[r2SCAN+rVV10] LiBH4 (Cc): volume per atom = 8.0 Å³ per atom
[r2SCAN+rVV10] Al3BC (P63/mmc): volume per atom = 12.0 Å³ per atom
[r2SCAN+rVV10] KCe(BO3)(TeO3) (R3): volume per atom = 15.6 Å³ per atom
[r2SCAN meta-GGA] Sr(PF6)Cl (P4/nmm): volume per atom = 14.6 Å³ per atom
[r2SCAN+rVV10] NaSnTeI (Pmm2): volume per atom = 32.6 Å³ per atom
[r2SCAN meta-GGA] ThCuSn (Imm2): volume per atom = 23.9 Å³ per atom
[r2SCAN meta-GGA] LuCuSn (P63mc): volume per atom = 20.4 Å³ per atom
[r2SCAN meta-GGA] Th2PoTe (P4/mmm): volume per atom = 29.8 Å³ per atom
[r2SCAN+rVV10] 1H-CaAlSi: volume per atom = 22.1 Å³ per atom
[r2SCAN meta-GGA] CdThSe3 (Cmcm): volume per atom = 25.9 Å³ per atom
[r2SCAN meta-GGA] AuCd (P-6m2): volume per atom = 19.1 Å³ per atom; vs experiment: AuCd (Pm-3m): volume = 18.30 Å³/atom (diffraction)
[r2SCAN meta-GGA] Li4MgTiAl2 (R-3m): volume per atom = 16.3 Å³ per atom
[r2SCAN meta-GGA] RbIO4 (I41/a): volume per atom = 19.1 Å³ per atom; vs experiment: volume = 19.04 Å³/atom (diffraction)
[r2SCAN meta-GGA] Fe2RuAl (F-43m): volume per atom = 12.8 Å³ per atom
[r2SCAN meta-GGA] Na4Ti11O24 (Cmcm): volume per atom = 12.1 Å³ per atom
[r2SCAN meta-GGA] ThCu2Sn2 (P4/nmm): volume per atom = 20.8 Å³ per atom